We ran PBE on Ge2N3Na in Cmc2_1 (ε_[010] = -2.25%, uniaxial) (remark: without LO-TO splitting) and found that its ω_max(Γ) is 870 cm-1.

When cesium sodium lead bromide (CsNaPb2Br6) in P4/mmm (2 GPa) is calculated with PBEsol, the calculated E_g (direct) is 1.273 eV.

We ran r2SCAN on gold silicide (Au3Si) in Fm-3m and found that its cell volume per atom is 17.3 Å³ per atom.

We ran WC on Heusler YAu2In in Fm-3m and found that its density of states within about 0.2 eV of the Fermi energy is 0.426 states/eV per atom and its mean Fermi velocity ⟨v_F⟩ is 8.312 10⁵ m/s.

When barium gallium arsenide (BaGa2As2) in P2_1/c (-3% biaxial strain parallel to (010)) is calculated with PBEsol, the longest center-to-vertex distance in the As coordination polyhedron is 2.565 Å and the strain along the (010) plane normal is 2.576 %.

Experimentally, unstrained CaTiO3 (Pnma) has a band gap of 3.6 eV (approximate). We ran GW (G0W0@LDA) on CaTiO3 in R3m (on the lattice of SrTiO3) and found that its calculated band-gap energy is 4.17 eV.

When ZnS (15-layer polytype, R3m) at ambient pressure is measured, the volume is 19.85 Å³/atom (diffraction). When 15R-zinc sulfide (6 GPa) is calculated with PBEsol, the cell volume per atom is 18.0 Å³ per atom.

When Ge2O6TiZr in Pmm2 is calculated with SevenNet-l3i5 (machine-learned potential), the E_form is -2.21 eV per atom.

We ran PBEsol on gallium indium nitride (Ga5InN6) in R3 and found that its orientationally averaged effective hole mass (harmonic average) is 0.387 m₀.

Experimentally, unstrained Te (P3221) has a highest zone-centre phonon of 141 cm⁻¹ (Raman at room temperature). We ran r2SCAN+D3(BJ) on trigonal Te in P3121 (-0.8% biaxial strain in the (0001) plane) (remark: without LO-TO splitting) and found that its ω_max(Γ) is 137 cm-1.

We ran HSE06 on Ge4SeSn3Te6 in Cm ((001) in-plane biaxial strain of -3%, no out-of-plane cell relaxation) and found that its calculated band-gap energy is 0.22 eV.

We ran PBE on magnesium zinc oxide (Mg3ZnO4) in Cmmm and found that its E_form is -2.34 eV per atom.

We ran rev-vdW-DF2 on AlB2N3 in P3m1 (4 GPa) and found that its density of states within about 0.4 eV of the Fermi energy is 0.282 states/eV per atom.

In experiments on Li2AuGe (F-43m) at ambient pressure, the volume is 14.68 Å³/atom (diffraction). When Li2AuGe in F-43m (at 3 GPa) is calculated with r2SCAN, the cell volume per atom is 14.2 Å³ per atom.

We ran PBEsol on ruthenium cobalt silicide (RuCoSi4) in R-3m and found that its density of states within about 0.2 eV of the Fermi energy is 0.354 states/eV per atom.

When ScGaN2 in R-3m is calculated with PBE (remark: without LO-TO splitting), the ω_max(Γ) is 620 cm-1.

We ran optB88-vdW on hafnium zirconium selenide (HfZr3Se8) in P-3m1 (+1.6% biaxial strain parallel to (0001)) and found that its cell volume per atom is 26.4 Å³ per atom.

We ran GLLB-SC on Al2BN3 in P63mc (at 4 GPa) and found that its calculated E_g (direct) is 6.903 eV.

When TaNbAs2 in Pmm2 is calculated with r2SCAN, the E_form is -0.71 eV per atom.

When hafnium titanium chromium carbide (Hf2Ti2CrC5) in R-3m (+2% biaxial strain parallel to (0001)) is calculated with PBEsol, the a-axis lattice constant is 3.163 Å, the unit-cell parameter c is 37.16 Å, the mass density is 8.740 g cm⁻³, the average nearest-neighbour interatomic distance is 2.185 Å, the min. C–1NN distance is 2.112 Å and the longest center-to-vertex distance in the C coordination polyhedron is 2.270 Å.

When VWO5 in I4mm is calculated with LDA, the density of states within about 0.2 eV of the Fermi energy is 0.313 states/eV per atom.

When Ti2VS4Se2 in P3m1 (-2% biaxial strain in the (0001) plane) is calculated with PBE+D3(BJ), the density of states within about 0.2 eV of the Fermi energy is 0.383 states/eV per atom, the spin polarization P close to the Fermi level is 5.41 %, the maximum atom-resolved spin moment is 0.709 Bohr magnetons, the strain energy is 5.638 meV atom⁻¹ and the half-trace of the in-plane stress tensor (compression negative) is -2.486 GPa.

When ClCuFeP in Pmm2 is calculated with MACE-MPA-0 (machine-learned potential) (remark: doubtful: it includes the strain energy of another functional's geometry), the E_form is -0.10 eV per atom.

We ran PET-OMat-S (machine-learned potential) on GeSi7 in R3m (on the lattice of SnSi7) (remark: without LO-TO splitting) and found that its ω_max(Γ) is 469 cm-1.